Computed values

DFT (r2SCAN) gives BaSrAl₄S₄Se₄ (C222, No. 21) (remark: without LO-TO splitting) a highest optical phonon frequency at Γ of 484 cm-1. PET-MAD-S 1.6+D3(BJ) (machine-learned potential) predicts that Ca₃SeC₃ (Cmmm, No. 65) (+1% axial strain in the [010] direction) (remark: without LO-TO splitting) has a highest optical phonon frequency at Γ of 1682 cm-1. DFT (r2SCAN) predicts that InAlN₂ (R3m, No. 160) (remark: without LO-TO splitting) has a highest optical phonon frequency at Γ of 736 cm-1. MACE-MPA-0 (machine-learned potential) gives Ba₂SrInC (P4/mmm, No. 123) (remark: without LO-TO splitting) a highest optical phonon frequency at Γ of 260 cm-1. DFT-PBEsol predicts that LaAgOS (Cmme, No. 67) (remark: without LO-TO splitting) has a highest optical phonon frequency at Γ of 460 cm-1. HSEsol+SOC predicts that CaYB₄ (P6/mmm, No. 191) (remark: without LO-TO splitting) has a highest optical phonon frequency at Γ of 661 cm-1. DFT (r2SCAN) gives L12 Pd₃Sn (remark: without LO-TO splitting) a highest optical phonon frequency at Γ of 198 cm-1. MACE-MPA-0 (machine-learned potential) gives ZrCoZn (Cmcm, No. 63) (-1.6% axial strain in the [001] direction) (remark: without LO-TO splitting) a highest optical phonon frequency at Γ of 246 cm-1. DFT-PBEsol predicts that CuIn₂ (P4/mmm, No. 123) (remark: without LO-TO splitting) has a highest optical phonon frequency at Γ of 185 cm-1. DFT-PBEsol gives K₄Na₂PBi (P6̄m2, No. 187) (remark: without LO-TO splitting) a highest optical phonon frequency at Γ of 172 cm-1. PET-OMat-S (machine-learned potential) gives Zr₂AlC MAX phase (P6₃/mmc, No. 194) (remark: without LO-TO splitting) a highest optical phonon frequency at Γ of 567 cm-1. DFT-PBEsol gives MoZn₅ (Cmmm, No. 65) (remark: without LO-TO splitting) a highest optical phonon frequency at Γ of 239 cm-1. Stillinger-Weber (force field) predicts that Cd3HgZn2S6 (P3m1) (remark: without LO-TO splitting) has a highest optical phonon frequency at Γ of 445 cm-1. DFT-PBEsol predicts that RbLi2CuSe2 (I4mm) (remark: without LO-TO splitting) has a highest optical phonon frequency at Γ of 342 cm-1. DFT-PBEsol predicts that Hf₂Mo (I4/mmm, No. 139) (remark: without LO-TO splitting) has a highest optical phonon frequency at Γ of 154 cm-1. DFT (r2SCAN) predicts that Pb₂GeSn (P3m1, No. 156) (ε_biax = -2.4% in the (0001) plane) (remark: without LO-TO splitting) has a highest optical phonon frequency at Γ of 187 cm-1. rVV10 predicts that HfSn₂Se₆ (R3̄, No. 148) (+3.6% axial strain in the [112̄0] direction) (remark: without LO-TO splitting) has a highest optical phonon frequency at Γ of 202 cm-1. bond-order (force field) predicts that Cd4SeTe3 (Pm) (-1% biaxial strain in the (001) plane) (remark: without LO-TO splitting) has a highest optical phonon frequency at Γ of 212 cm-1. DFT-PBEsol predicts that MgAuIn (F4̄3m, No. 216) (remark: without LO-TO splitting) has a highest optical phonon frequency at Γ of 210 cm-1. DFT-PBEsol gives RbMg₄P₂As (P4/mmm, No. 123) (remark: without LO-TO splitting) a highest optical phonon frequency at Γ of 347 cm-1. EAM (force field) predicts that D022 MoNi₃ (remark: without LO-TO splitting) has a highest optical phonon frequency at Γ of 292 cm-1. DFT-PBEsol predicts that MgBeZnSe₃ (P3m1, No. 156) (+3.6% [11̄00]/[0001] shear strain) (remark: without LO-TO splitting) has a highest optical phonon frequency at Γ of 516 cm-1. DFT-PBEsol predicts that ScTaP (P4/nmm, No. 129) (remark: without LO-TO splitting) has a highest optical phonon frequency at Γ of 331 cm-1. PET-MAD-S 1.6 (machine-learned potential) predicts that zincblende AlSb (remark: without LO-TO splitting) has a highest optical phonon frequency at Γ of 305 cm-1. In experiments on it, the highest zone-centre phonon is 319 cm⁻¹ (infrared reststrahlen reflectivity).